orthorhombic Li$_3$PSe$_4$ (space group Pmn2$_1$), -2.4% biaxial strain in the (010) plane by r2SCAN (remark: doubtful) => hole mass (harmonic mean over directions) 1.392 m_e
MgLa2SnO6 (space group R-3) by HSE06 => theoretical smallest direct gap 6.073 eV
monoclinic ScNaV$_2$O$_7$ (space group C2) by r2SCAN-L => mean electron effective mass 2.09 electron masses
cubic TiRhAuSn (space group F$\bar{4}$3m) by LDA => volume 16 Å³ per atom
triclinic Na$_4$Tl$_4$As$_3$P (space group P1) by sX-LDA => theoretical band gap 0.0 eV
TaAgCu (space group P4/nmm), -1% uniaxial strain along [100] by r2SCAN => volume 16 Å³ per atom
orthorhombic HfSn$_2$SiO$_8$ (space group Pmmn) by PBEsol => volume 11 Å³ per atom
triclinic P$_4$SeO$_7$ (space group P$\bar{1}$), at 6 GPa by Hartree-Fock => theoretical band gap 10.9 eV
triclinic ZrTa$_3$Pt$_2$Ge$_4$ (space group P1), P1 order with 44% unlike pairs by PET-OMAD-S (machine-learned potential) => volume 17 Å³ per atom
hexagonal InB$_2$N$_3$ (space group P6$_3$/m), at 1 GPa by optB88-vdW => mean electron effective mass 0.29 electron masses
HfMoNb (space group P3m1) by LDA (remark: doubtful: it includes the strain energy of another functional's geometry) => formation energy 0.0 eV per atom
rhombohedral Pd$_3$In$_2$Sn$_3$ (space group R$\bar{3}$m) by LDA => formation energy -0.2 eV per atom
CeRu2As2 (space group I4/mmm), on the lattice of CeRu2P2 by LDA => density of states within about 0.2 eV of the Fermi level 0.853 states/eV per atom
trigonal In$_6$AsN$_5$ (space group P31m) by PBEsol (remark: without LO-TO splitting) => highest zone-center phonon frequency 554 cm⁻¹
TaMoFe4 (space group P-3m1) by r2SCAN => net magnetic moment 1.6 μB per atom
Mn2S3 (space group R-3c) by HSE06 => density of states within about 0.2 eV of the Fermi level 0.344 states/eV per atom, largest spin moment on one atom 3.461 μB
rhombohedral CsNa$_2$As (space group R$\bar{3}$m) by MACE-MPA-0 (machine-learned potential) => bulk modulus 11 GPa
monoclinic Ta$_3$SBr$_7$ (space group Cm), +3% uniaxial strain along [010] by r2SCAN => theoretical smallest direct gap 0.855 eV
87R-SiC, -2.4% biaxial strain in the (11-20) plane by r2SCAN+D3(BJ) => theoretical band gap 2.0 eV [measured: unstrained SiC (hexagonal, P63mc): band gap 3.0 eV (293 K)]
TlAlO2 (space group Ima2) by HSE06 => theoretical smallest direct gap 3.818 eV
monoclinic Ca$_4$H$_6$BrCl (space group C2/m), +3% uniaxial strain along [010] by HSE06 => longest distance from Cl to its first shell of neighbours 3.342 Å, mean transverse strain -0.741 %
tetragonal Mn$_4$Pd$_3$Ni (space group I4/mmm) by MACE-MPA-0 (machine-learned potential) (remark: doubtful: it relaxed to a cell whose proportions differ from the given one's by over 8%) => shear modulus (Hill average) 48.10 GPa, Young's modulus (Hill average) 130.7 GPa, elastic constant C11 250.2 GPa, elastic constant C12 68.76 GPa, elastic constant C13 142.6 GPa, elastic constant C33 176.1 GPa
orthorhombic Cs$_4$Cu$_2$PSb (space group Amm2) by PBEsol => mean electron effective mass 0.45 electron masses
tetragonal Ba$_2$Al$_7$Sn (space group P$\bar{4}$m2), on the lattice of Ba2Ga7Sn by PBEsol => density of states within about 0.2 eV of the Fermi level 0.295 states/eV per atom
orthorhombic Ce$_2$O$_2$Cl$_5$ (space group Cmmm) by TASK => density of states within about 0.2 eV of the Fermi level 0.664 states/eV per atom
Cu2Au3Sn (space group Cmmm) by r2SCAN => density of states within about 0.2 eV of the Fermi level 0.280 states/eV per atom, shear modulus (Hill average) 19.27 GPa, Young's modulus (Hill average) 55.06 GPa, Poisson's ratio (Hill average) 0.428, longitudinal speed of sound in a polycrystal 3.309 km/s, transverse speed of sound in a polycrystal 1.171 km/s
hexagonal Zr$_6$SiAs$_2$ (space group P$\bar{6}$2m) by HSE06 => volume 20 Å³ per atom
Sc2C3N6 (space group R-3c), at 10 GPa by M06-HF => theoretical band gap 10.0 eV
stannite-type Cu$_2$CdSnSe$_4$, +2.25% shear strain between [100] and [001] by HSE06 => theoretical smallest direct gap 0.599 eV [measured: unstrained Cu2CdSnSe4 (I-42m): band gap 0.96 eV]
tetragonal MnFe$_2$PdPt$_2$ (space group P4mm) by PBEsol (remark: not the ground state) => volume 14 Å³ per atom
Mn2FePd9 (space group P-3m1) by PBEsol => density of states within about 0.4 eV of the Fermi level 0.891 states/eV per atom, spin polarisation near the Fermi level 2.24 %, largest spin moment on one atom 3.909 μB
tetragonal Sr$_2$Pd$_3$Sb$_4$ (space group P$\bar{4}$m2) by PBEsol => volume 25 Å³ per atom